DFT results

According to r2SCAN meta-GGA, BrNa (space group Pm-3m) has an average volume per atom of 25 Å³/atom. As measured, BrNa (Fm-3m) has a volume of 26.64 Å³/atom (diffraction).

At the DFT (PBE) level, N5Sc4Y (space group C2/m) ((010) plane strained biaxially by -4.5%) shows an average volume per atom of 11 Å³/atom.

At the PET-OMat-S (machine-learned potential) level, Ni2Ag3Cu11 (space group P3m1) shows an average volume per atom of 13 Å³/atom.

According to GFN1-xTB (tight binding), ordered Ge0.3Si0.7 (space group Cm) has an average volume per atom of 23 Å³/atom.